We ran MACE-MPA-0 (machine-learned potential) on MoAl (Cm) and found that its volume is 15.1 A^3/atom.
We ran r2SCAN on ScInGaAl (Pmmm) (remark: doubtful) and found that its Fermi velocity averaged over the Fermi surface is 6.307 10⁵ m/s.
When CuTi₂SbP₂ (Pmm2) is calculated with WC, the density of electronic states g(E) within roughly 0.4 eV on either side of the Fermi level is 0.689 states/eV per atom.
We ran B3LYP on ZnTlAlSe₃Te (P1) (-1% biaxial strain in the (001) plane) and found that its theoretical E_g (direct) is 1.563 eV, its ΔE vs. the undeformed cell is 1.038 meV atom⁻¹ and its mean in-plane stress σ_∥ (positive = tensile) is -0.574 GPa.
We ran r2SCAN+rVV10 on 2H-VS₂ and found that its density of electronic states g(E) within roughly 0.2 eV on either side of the Fermi level is 0.155 states/eV per atom, its spin polarization ratio near the Fermi energy is -56.96 % and its maximum atom-resolved spin moment is 0.962 Bohr magnetons.
When CuAuCdSiTe₄ (I4̄) is calculated with r2SCAN, the lowest zone-centre optic mode frequency (negative when imaginary) is 26.05 cm-1.
We ran PBEsol on CaHOF (R3m) (+1.6% biaxial strain in the (0001) plane) and found that its lowest zone-centre optic mode frequency (negative when imaginary) is 220.6 cm-1, its direction-averaged optical dielectric constant is 2.308 and its static refractive index n(0) averaged over directions is 1.519.
We ran optB88-vdW on AuCl (I4₁/amd) (-1.5% biaxial strain in the (001) plane) and found that its theoretical VBM–CBM gap is 1.71 eV.
When Zr₃CoNi₂Si₃ (P6̄2m) is calculated with r2SCAN, the density of electronic states g(E) within roughly 0.2 eV on either side of the Fermi level is 0.528 states/eV per atom.
We ran r2SCAN+rVV10 on HfPbSe₃Te (P3m1) (+1.6% biaxial strain in the (0001) plane) and found that its volume is 28.5 A^3/atom.
When Ba₂IrO₄ (I4/mmm) (+1% biaxial strain in the (110) plane, other dimensions held) is calculated with PET-MAD-S 1.6 (machine-learned potential) (remark: without LO-TO splitting), the ω_max(Γ) is 535 cm-1.
We ran PBEsol on TaNbPd2 (P4/mmm) and found that its C33 is 357.6 GPa, its C44 is 127.2 GPa and its Voigt-Reuss-Hill Poisson ratio ν_VRH is 0.333.
We ran HISS+SOC on Cd₄Hg₃S₆Se (R3m) (at 2 GPa) and found that its theoretical VBM–CBM gap is 0.97 eV.
In the lab, unstrained V2O5 (Pmmn) shows a highest zone-centre phonon of 992 cm⁻¹ (Raman spectroscopy). We ran MACE-MPA-0 (machine-learned potential) on α-V₂O₅ (Pmmn) (+1.5% uniaxial strain along [010]) (remark: doubtful: it relaxed to a cell whose proportions differ from the given one's by over 8%; without LO-TO splitting) and found that its ω_max(Γ) is 1016 cm-1.
When Sr₂ScRuO₆ (Fm3̄m) is calculated with MACE-MPA-0 (machine-learned potential) (remark: not the ground state), the bulk modulus K is 150 GPa.
When K₂CdSnS₄ (C2) (+0.8% uniaxial strain along [010]) is calculated with HSE06, the theoretical E_g (direct) is 2.971 eV.
Experimentally, unstrained Na (Im-3m) has a plasma energy of 5.7 eV (by fitting optical data) and a plasma energy of 5.91 eV (from optical plasma edge, core polarisation neglected). When Na (Im3̄m) (-0.75% biaxial strain in the (111) plane) is calculated with rVV10, the density of electronic states g(E) within roughly 0.2 eV on either side of the Fermi level is 0.440 states/eV per atom, the Fermi velocity averaged over the Fermi surface is 10.93 10⁵ m/s, the free-carrier plasma energy averaged over all directions is 6.207 eV, the intraband plasma energy for polarisation parallel to the basal plane is 6.208 eV, the intraband plasma frequency ω_p (E ∥ c) is 6.204 eV and the directionally averaged resistivity–mean free path product is 13.46 10⁻¹⁶ Ω m².
When Cs2CdS2 (Ibam) is calculated with r2SCAN+D3(BJ)-ATM, the theoretical VBM–CBM gap is 2.83 eV.
We ran optB88-vdW on TaNiCo₄ (F4̄3m) and found that its E_form is -0.11 eV atom⁻¹.
In the lab, CdS (F-43m) shows a highest zone-centre phonon of 246 cm⁻¹ (film, 4.1 nm, 100 K, in situ resonant Raman). When rock-salt CdS (Fm-3m) (+0.5% biaxial strain in the (110) plane) is calculated with HSE06 (remark: without LO-TO splitting), the ω_max(Γ) is 128 cm-1.
When Mg₃Hg₂ZnSe₆ (P3m1) is calculated with PBEsol, the Voigt–Reuss–Hill shear modulus is 15.58 GPa, the E_Hill is 42.39 GPa, the C11 is 75.76 GPa, the C12 is 39.48 GPa and the C13 is 35.58 GPa.
We ran HSE06 on La₂Ag₂SbP (P6̄m2) and found that its density of electronic states g(E) within roughly 0.2 eV on either side of the Fermi level is 0.744 states/eV per atom.
We ran r2SCAN on InGaAl3Sb5 (R3m) (remark: without LO-TO splitting) and found that its ω_max(Γ) is 327 cm-1.
Experimentally, KH2N (P21/m) has a formation enthalpy of -28.3 kcal/mol (298 K). When KH2N (P21/m) is calculated with SCAN+rVV10, the E_form is -0.47 eV atom⁻¹.